DFT results

According to hybrid DFT (HSE06), ScLi2RbSb2 (P-3m1, #164) has a lattice constant a of 4.617 Å, a lattice constant c of 8.785 Å, a density of 3.971 g/cm³ and a mean distance to the nearest neighbour of 2.929 Å.

At the DFT (r2SCAN) level, YScAl2N4 (C2/m) (-1.2% biaxial strain in the (010) plane) shows a lattice constant a of 10.05 Å, a lattice constant b of 3.104 Å, a lattice constant c of 5.465 Å, a density of 4.805 g/cm³, a mean distance to the nearest neighbour of 2.100 Å and a shortest distance from N to its first shell of neighbours of 2.045 Å.

According to DFT (r2SCAN), NiAs-type TiAs (P63/mmc, #194) has a lattice constant a of 3.673 Å, a lattice constant c of 6.034 Å, a density of 5.784 g/cm³, a mean distance to the nearest neighbour of 2.602 Å, a shortest distance from As to its first shell of neighbours of 2.602 Å and a longest distance from As to its first shell of neighbours of 2.602 Å. In experiments on it, a = 3.64, c = 6.15 Å (β, NiAs type).

According to DFT (r2SCAN), RhIr3 (Pm-3m, #221) has a lattice constant a of 3.832 Å, a density of 20.05 g/cm³ and a mean distance to the nearest neighbour of 2.710 Å.

At the DFT (r2SCAN) level, wurtzite MgS (P63mc) shows a lattice constant a of 4.021 Å, a lattice constant c of 6.447 Å, a density of 2.073 g/cm³, a mean distance to the nearest neighbour of 2.446 Å and a mean distance from S to its 4 nearest neighbours of 2.448 Å. Experiment gives MgS (Fm-3m) a density of 2.68 g/cm³ (pycnometry).

At the DFT (r2SCAN) level, GaScSr (P4/nmm, #129) shows a lattice constant a of 4.880 Å, a lattice constant c of 7.225 Å, a density of 3.905 g/cm³, a mean distance to the nearest neighbour of 2.949 Å and a mean distance from Ga to its 4 nearest neighbours of 2.810 Å.

According to DFT (r2SCAN), TaTi2Ge6 (C222, #21) has a lattice constant a of 4.931 Å, a lattice constant b of 8.525 Å, a lattice constant c of 6.776 Å, a density of 8.307 g/cm³ and a mean distance to the nearest neighbour of 2.658 Å.

According to DFT (r2SCAN), Y3AlN (Pm-3m) (+1.6% biaxial strain in the (111) plane) has a lattice constant a of 4.808 Å, a density of 4.599 g/cm³, a mean distance to the nearest neighbour of 2.598 Å, a shortest distance from N to its first shell of neighbours of 2.404 Å, a longest distance from N to its first shell of neighbours of 2.404 Å and a strain normal to the (111) plane of -0.770 %.

According to DFT-PBEsol, NbHfCN (R3m, #160) has a lattice constant a of 3.167 Å, a lattice constant c of 15.59 Å, a density of 10.94 g/cm³ and a mean distance to the nearest neighbour of 2.229 Å.

According to HSE06+D3, GaBr2I (C2/m, #12) (under 2 GPa pressure) has a lattice constant a of 12.14 Å, a lattice constant b of 7.269 Å, a lattice constant c of 7.268 Å, a density of 4.471 g/cm³, a mean distance to the nearest neighbour of 2.359 Å and a shortest distance from Br to its first shell of neighbours of 2.263 Å.

According to DFT (r2SCAN), Sn2Pd (Fm-3m, #225) has a lattice constant a of 6.482 Å, a density of 8.386 g/cm³, a mean distance to the nearest neighbour of 2.807 Å and a mean distance from Sn to its 4 nearest neighbours of 2.807 Å.

According to DFT (r2SCAN), Ge3Si2C (P3m1, #156) (+1.6% (11-20) biaxial strain) has a lattice constant a of 3.755 Å, a lattice constant c of 9.258 Å, a density of 4.254 g/cm³, a mean distance to the nearest neighbour of 2.172 Å, a shortest distance from Ge to its first shell of neighbours of 2.225 Å and a longest distance from Ge to its first shell of neighbours of 2.466 Å.

According to hybrid DFT (HSE06), PbRuTeO6 (P312) (at 10 GPa) has a lattice constant a of 5.174 Å, a lattice constant c of 5.067 Å, a density of 7.518 g/cm³, a mean distance to the nearest neighbour of 1.981 Å, a shortest distance from Pb to its first shell of neighbours of 2.460 Å and a longest distance from Pb to its first shell of neighbours of 2.460 Å.

At the DFT (r2SCAN) level, chalcopyrite ZnSiN2 (-1.2% (001) biaxial strain) shows a lattice constant a of 4.390 Å, a lattice constant c of 8.407 Å, a density of 4.979 g/cm³, a mean distance to the nearest neighbour of 1.814 Å, a shortest distance from Si to its first shell of neighbours of 1.742 Å and a longest distance from Si to its first shell of neighbours of 1.742 Å.

According to r²SCAN+D3(BJ), SrOBr (C2/m, #12) (under 1.5 GPa pressure) has a lattice constant a of 6.214 Å, a lattice constant b of 5.158 Å, a lattice constant c of 8.226 Å, a density of 4.625 g/cm³, a mean distance to the nearest neighbour of 2.308 Å and a shortest distance from Br to its first shell of neighbours of 2.965 Å.

At the DFT (r2SCAN) level, ZnPd3Mg2 (P4/mmm, #123) shows a lattice constant a of 2.996 Å, a lattice constant c of 10.08 Å, a density of 7.949 g/cm³ and a mean distance to the nearest neighbour of 2.680 Å.

At the hybrid DFT (HSE06) level, tetragonal zircon BiVO4 (I41/amd) shows a lattice constant a of 7.310 Å, a lattice constant c of 6.410 Å, a density of 6.281 g/cm³, a mean distance to the nearest neighbour of 1.817 Å, a shortest distance from V to its first shell of neighbours of 1.701 Å and a longest distance from V to its first shell of neighbours of 1.701 Å. Experiment gives it a = 7.303 Å (dreyerite, zircon type, single crystal, X-ray diffraction) and a density of 6.25 g/cm³ (dreyerite, X-ray).

According to HSE06+D3, HfW2O8 (P-3m1) has a lattice constant a of 5.844 Å, a lattice constant c of 6.191 Å, a density of 6.115 g/cm³ and a mean distance to the nearest neighbour of 1.790 Å.

According to DFT (r2SCAN), AuKRbSb (Ama2, #40) has a lattice constant a of 6.781 Å, a lattice constant b of 7.883 Å, a lattice constant c of 10.79 Å, a density of 5.106 g/cm³, a mean distance to the nearest neighbour of 3.117 Å and a mean distance from Rb to its 15 nearest neighbours of 3.974 Å.

At the DFT (r2SCAN) level, ordered Mg0.25Cd0.75S0.75Se0.25 (Pm, #6) shows a lattice constant a of 6.772 Å, a lattice constant b of 4.171 Å, a lattice constant c of 7.226 Å, a density of 4.367 g/cm³, a mean distance to the nearest neighbour of 2.517 Å and a β of the conventional cell of 90.00 °.

At the hybrid DFT (HSE06) level, CoPS (Pmn21) (+1% uniaxial strain along [100]) shows a lattice constant a of 3.401 Å, a lattice constant b of 4.403 Å, a lattice constant c of 5.373 Å, a density of 5.034 g/cm³, a mean distance to the nearest neighbour of 2.177 Å and a shortest distance from P to its first shell of neighbours of 2.154 Å. When unstrained CoPS (pyrite-type derivative, tetragonal) is measured, the density is 5.08 g/cm³ (298 K, X-ray density).

At the HSE06+D3 level, C2HgN2S2 (C2/m, #12) (under 2 GPa pressure) shows a lattice constant a of 10.72 Å, a lattice constant b of 3.857 Å, a lattice constant c of 6.191 Å, a density of 4.114 g/cm³, a mean distance to the nearest neighbour of 1.481 Å and a shortest distance from Hg to its first shell of neighbours of 2.422 Å. Experiment gives C2HgN2S2 (C2/m) a = 10.878, b = 4.042, c = 6.435 Å (single crystal, single-crystal diffraction, on the paper's own axes). Experiment gives C2HgN2S2 (C2/m) at ambient pressure a density of 3.71 g/cm³.

According to DFT (r2SCAN), ordered Sc0.5In0.5N (P3m1, #156) has a lattice constant a of 3.553 Å, a lattice constant c of 5.493 Å, a density of 5.193 g/cm³, a mean distance to the nearest neighbour of 2.123 Å, a shortest distance from In to its first shell of neighbours of 2.158 Å and a longest distance from In to its first shell of neighbours of 2.185 Å.

According to DFT (r2SCAN), InKCs2Br4 (P2/m, #10) has a lattice constant a of 8.528 Å, a lattice constant b of 4.914 Å, a lattice constant c of 8.535 Å, a density of 3.637 g/cm³, a mean distance to the nearest neighbour of 3.417 Å and a β of the conventional cell of 109.3 °.

At the DFT (r2SCAN) level, Sn4AuPt (P4/mmm, #123) shows a lattice constant a of 4.659 Å, a lattice constant c of 6.635 Å, a density of 9.995 g/cm³ and a mean distance to the nearest neighbour of 2.840 Å.

At the DFT (r2SCAN) level, Ti2MgC (R3m, #160) shows a lattice constant a of 3.094 Å, a lattice constant c of 22.39 Å, a density of 3.545 g/cm³ and a mean distance to the nearest neighbour of 2.354 Å.

At the DFT-PBEsol level, NiTeO (P4/nmm, #129) shows a lattice constant a of 3.696 Å, a lattice constant c of 7.713 Å, a density of 6.376 g/cm³, a mean distance to the nearest neighbour of 2.109 Å and a mean distance from Ni to its 4 nearest neighbours of 1.915 Å.

According to DFT-PBEsol, Ag3Al (Imm2) has a lattice constant a of 2.951 Å, a lattice constant b of 9.208 Å, a lattice constant c of 4.781 Å, a density of 8.962 g/cm³ and a mean distance to the nearest neighbour of 2.734 Å. Measurements on Ag3Al (Mn type (cP20), P4332) find a density of 8.7 g/cm³.

According to DFT-PBEsol, Al2Ga5SbAs6 (R3m, #160) (+1% axial strain in the [11-20] direction) has a lattice constant a of 4.052 Å, a lattice constant c of 69.38 Å, a density of 4.884 g/cm³, a mean distance to the nearest neighbour of 2.464 Å, a shortest distance from Sb to its first shell of neighbours of 2.559 Å and a longest distance from Sb to its first shell of neighbours of 2.638 Å.

At the rVV10 level, YSmO2Br2 (Imma, #74) (+0.5% (001) biaxial strain) shows a lattice constant a of 5.562 Å, a lattice constant b of 5.590 Å, a lattice constant c of 16.06 Å, a density of 5.733 g/cm³, a mean distance to the nearest neighbour of 2.581 Å and a shortest distance from Sm to its first shell of neighbours of 2.326 Å.

According to DFT (r2SCAN), Au4V (I4/mmm, #139) (-3% (001) biaxial strain) has a lattice constant a of 2.767 Å, a lattice constant c of 21.44 Å, a density of 16.97 g/cm³, a mean distance to the nearest neighbour of 2.756 Å, a shortest distance from Au to its first shell of neighbours of 2.749 Å and a longest distance from Au to its first shell of neighbours of 3.013 Å.

According to r²SCAN+D3(BJ), SiP (R-3m, #166) (under 1.5 GPa pressure) has a lattice constant a of 3.498 Å, a lattice constant c of 22.01 Å, a density of 2.523 g/cm³, a mean distance to the nearest neighbour of 2.246 Å, a shortest distance from P to its first shell of neighbours of 2.246 Å and a longest distance from P to its first shell of neighbours of 2.246 Å. Measurements on SiP (Cmc21) at ambient pressure find a density of 2.4 g/cm³ (powder).